Formula & Symmetry & System & Functional & Remark & Result & measured \\
\hline
ZrMoN$_{2}$ & P-3m1 & +2% equibiaxial strain in (11-20) & SevenNet-l3i5 (machine-learned potential) & - & strain-induced change in total energy 11.10 meV/atom; average in-plane normal stress (+ tensile, − compressive) 8.024 GPa & - \\
MgZn$_{2}$Te$_{3}$ & P3m1 & - & PBEsol & - & formation energy -0.52 eV per atom & - \\
LaMn4O7Sr & P21, no. 4 & - & r2SCAN & - & net spin moment 0.08 Bohr magnetons per atom & - \\
Si$_{7}$Ge$_{4}$Sn$_{3}$ & Cm & - & MS2 & doubtful: it includes the strain energy of another functional's geometry & formation energy 0.11 eV per atom & - \\
alpha-SnO & P4/nmm & -2.4% biaxial strain in the (001) plane & PBE+D3(BJ) & - & mean density of states in a window of roughly ±0.2 eV centred on E$_{F}$ 0.067 states/eV per atom; strain-induced change in total energy 11.42 meV/atom; average in-plane normal stress (+ tensile, − compressive) -4.304 GPa & - \\
hexagonal-diamond germanium & P6$_{3}$/mmc & +2.4% equibiaxial strain in (0001) & rev-vdW-DF2 & - & V/N 24.9 Å³/atom & unstrained Ge (Fd-3m): volume = 22.63 Å³/atom (298 K, diffraction) \\
PbGeMo$_{2}$Te$_{6}$ & R3 & +3% equibiaxial strain in (0001) & r²SCAN+rVV10 & - & net spin moment 0.42 Bohr magnetons per atom & - \\
Sn7Si & P3m1 & +1.5% biaxial strain in the (0001) plane, other dimensions held & r2SCAN & - & mean nearest-neighbor separation 2.780 Å; minimum distance from Si to its nearest neighbors 2.646 Å; d$_{max}$ from Si to its first coordination shell 2.763 Å & - \\
SrMg$_{2}$F$_{6}$ & P-3m1 & - & revPBE+D3(BJ) & - & V/N 12.4 Å³/atom & - \\
wurtzite indium monoantimonide & P6$_{3}$mc & - & PET-OMat-S (machine-learned potential) & - & shear modulus (VRH average) 19.25 GPa; Hill Young's modulus E$_{H}$ 49.76 GPa; single-crystal elastic constant C11 67.13 GPa; single-crystal elastic constant C12 30.55 GPa; single-crystal elastic constant C13 20.93 GPa; single-crystal elastic constant C33 81.01 GPa & InSb (F-43m): shear modulus = 22.1 GPa (isotropic average of measured elastic constants); InSb (zincblende, F-43m): Young's modulus = 61.9 GPa (isotropic polycrystal average) \\
WGe2SiO8 & P3m1 & - & PBEsol & - & formation energy -1.69 eV per atom & - \\
RhCu$_{3}$ & Cmme & at p = 4 GPa & PBE & - & V/N 12.5 Å³/atom & - \\
LiCaSnNbO6 & F-43m & - & HSE06@PBE & - & calculated VBM–CBM gap 5.56 eV & - \\
InGa$_{3}$N$_{3}$As & P3m1 & +2.4% strain applied along the [0001] axis & PET-OMAD-S (machine-learned potential) & - & strain-induced change in total energy 5.219 meV/atom; σ (uniaxial, tension positive) 4.557 GPa & - \\
Hg$_{4}$S$_{3}$Se & P3m1 & - & r2SCAN & - & ρ 7.502 g/cm³; unit cell dimension a 4.243 Å; average Hg-site bond length (4 nearest neighbors) 2.601 Å & - \\
Sc$_{2}$PbS$_{4}$ & Pnma & +3% strain applied along the [001] axis & PBE & - & V/N 22.1 Å³/atom & unstrained Sc2PbS4 (Pnma): volume = 21.40 Å³/atom (diffraction) \\
Ge$_{3}$SiO$_{8}$ & C2/m & -2.4% strain applied along the [100] axis & PBEsol+D3 & - & V/N 9.0 Å³/atom & - \\
Ru7Ir3 & P3m1 & - & MACE-MPA-0 (machine-learned potential) & - & V/N 14.0 Å³/atom & - \\
AlGe$_{2}$TaO$_{6}$ & Fm-3m & - & HSE06@PBE & - & calculated direct band gap 3.205 eV & - \\
W$_{3}$Ag & P2/m & (010) plane strained biaxially by +3%, remaining dimensions unchanged & r2SCAN & - & calculated VBM–CBM gap 0.00 eV & - \\
Hf$_{3}$NbC$_{4}$ & Pm-3m & at p = 8 GPa & PBE & - & V/N 11.8 Å³/atom & - \\
MnFePtNi & Pmm2 & +2% equibiaxial strain in (010) & PBE & doubtful & net spin moment 0.00 Bohr magnetons per atom & - \\
elemental sodium & Im-3m & - & r2SCAN & - & single-crystal elastic constant C44 6.27 GPa; Poisson's ratio ν$_{H}$ in the Hill approximation 0.335 & C44 = 4.2 GPa (300 K), Poisson's ratio = 0.342 (bcc) \\
AsSbSTe$_{2}$ & - & freestanding sheet & LDA & doubtful: the k-points may have missed a band edge, or a crossing of bands & calculated VBM–CBM gap 0.89 eV & - \\
SnSi$_{2}$O$_{6}$ & C222 & at p = 5 GPa & SevenNet-l3i5 (machine-learned potential) & - & V/N 15.5 Å³/atom & - \\
CuAgAl$_{2}$Se$_{4}$ & I-4 & -2% equibiaxial strain in (001) & PBEsol & - & V/N 22.4 Å³/atom & - \\
zinc-blende stannous sulfide & - & - & rev-vdW-DF2 & - & formation energy -0.24 eV per atom & SnS (Pnma): formation enthalpy = -100 kJ/mol (298 K) \\
ScInN$_{2}$ & R-3m & +2.4% equibiaxial strain in (0001) & PBEsol & without LO-TO splitting & top zone-centre optical mode 551 1/cm & - \\
rhombohedral Al$_2$GaInO$_6$ & R3, no. 146 & [0001] axis strained by +2%, remaining dimensions unchanged & PBEsol & - & calculated VBM–CBM gap 3.07 eV & - \\
Li4CaCdGe2 & R-3m & - & SevenNet-0 (machine-learned potential) & - & lowest q = 0 optical phonon frequency ν$_{opt}$ (minus sign if imaginary) -41.57 1/cm & - \\
BiPb$_{2}$TaO$_{6}$ & Pmm2 & - & SevenNet-l3i5 (machine-learned potential) & without LO-TO splitting & top zone-centre optical mode 801 1/cm & - \\
lanthanum gallium oxide & Imma & -0.75% equibiaxial strain in (010) & PBEsol & - & strain-induced change in total energy 1.299 meV/atom; average in-plane normal stress (+ tensile, − compressive) -2.428 GPa & - \\